Calculated properties

YB12 (Fm-3m, #225), keeping the UB12 lattice
functional: DFT-HSE06
density of states within about 0.4 eV of the Fermi energy: 0.064 states/eV per atom

AuCl3 (P2_1/c, #14), (001) in-plane biaxial strain of +3%, no out-of-plane cell relaxation
functional: HSE06@PBE
calculated minimum vertical band gap: 2.644 eV

Sn4AgPt3Ba2 (P-4m2, #115)
functional: HSEsol+SOC
average volume per atom: 24 Å³ per atom

MoTiNb2 (P4/mmm, #123)
functional: TPSS
calculated band gap Eg: 0.0 eV

Al2Rh3Fe (P4/mmm, #123)
functional: DFT (LDA)
density of states within about 0.2 eV of the Fermi energy: 0.503 states/eV per atom
spin polarisation in the vicinity of the Fermi level: -63.41 %
largest atomic spin magnetic moment: 2.958 μB
MAE (positive for easy axis): -0.005 meV/atom
magneto-crystalline anisotropy energy (MAE) per volume (positive values favour an easy axis): -0.060 MJ/m³
mL (most magnetic element): 0.070 μB

LaTaN2O (Fmmm)
functional: vdW-DF-cx
calculated minimum vertical band gap: 0.752 eV
expt.: LaTaN2O (alloy, Imma): band gap = 2.0 eV (optical measurement)

Ni6ZrGe6 (P6/mmm, #191)
functional: DFT-r2SCAN
K0: 166 GPa

Sr3GeH2 (Cmcm, #63)
functional: rev-vdW-DF2
remark: doubtful: it includes the strain energy of another functional's geometry
ΔEf: -0.6 eV atom⁻¹

InCo2Nb2 (P4/mbm, #127)
functional: LAK
density of states within about 0.2 eV of the Fermi energy: 0.694 states/eV per atom

C10H8Br2F2N2Pd (P-1, #2)
functional: rVV10
maximum first-shell F–neighbour separation r_max: 2.207 Å

WCu8 (I4/mmm)
functional: HSE12
calculated band gap Eg: 0.0 eV

Mn4PbSe2Te3 (I-4m2, #119)
functional: DFT-r2SCAN
largest atomic spin magnetic moment: 4.486 μB

HgBeGe2As4 (Aem2, #39)
functional: PET-OMAD-S (machine-learned potential)
average volume per atom: 22 Å³ per atom

RbY2TlSe4 (P-6m2), +1% biaxial strain in the (11-20) plane
functional: DFT-HSE06
average volume per atom: 30 Å³ per atom

In2Pb2S3Po2 (P-3m1, #164)
functional: r²SCAN+rVV10
a-axis lattice constant: 4.192 Å
c-axis lattice parameter: 16.76 Å
density ρ: 7.540 g/cm^3
mean nearest-neighbour (NN) spacing: 2.935 Å
shortest Po–X distance (X in the first shell): 2.913 Å
maximum first-shell Po–neighbour separation r_max: 2.913 Å

NiCe (Cmcm, #63)
functional: DFT-PBEsol
ΔEf: -0.2 eV atom⁻¹
expt.: formation enthalpy = -60.6 kJ/mol (powder, high-temperature direct synthesis calorimetry)

Ga5NiU (P4/mmm, #123)
functional: PBEsol+SOC
remark: not the ground state
calculated band gap Eg: 0.0 eV
expt.: band gap = 0 eV (a metal, no gap)

ZnHgSSe (R3m, #160)
functional: WC
remark: doubtful: the gap is so narrow that the bands may be crossed or inverted
calculated minimum vertical band gap: 0.135 eV

AgRb2P (Cmcm, #63)
functional: PET-OMAD-S (machine-learned potential)
ΔEf: -0.3 eV atom⁻¹

AuFeTi4 (P4/mmm, #123)
functional: DFT-r2SCAN
ΔEf: -0.3 eV atom⁻¹

Cu2RhIrMo4 (P4/mmm, #123)
functional: DFT-r2SCAN
K0: 260 GPa

C8H7BrO2Ru (P-1), at 4 GPa
functional: r²SCAN+D3(BJ)
remark: without LO-TO splitting
highest optical phonon frequency at Γ: 3329 cm⁻¹

CoCaSb2 (P4/nmm, #129), at 8 GPa
functional: DFT-PBEsol
magnetic moment: 0.1 μ_B/atom

Y3C2 (R-3m, #166), (11-20)-plane biaxial strain: -1.6%
functional: DFT-r2SCAN
density of states within about 0.2 eV of the Fermi energy: 0.285 states/eV per atom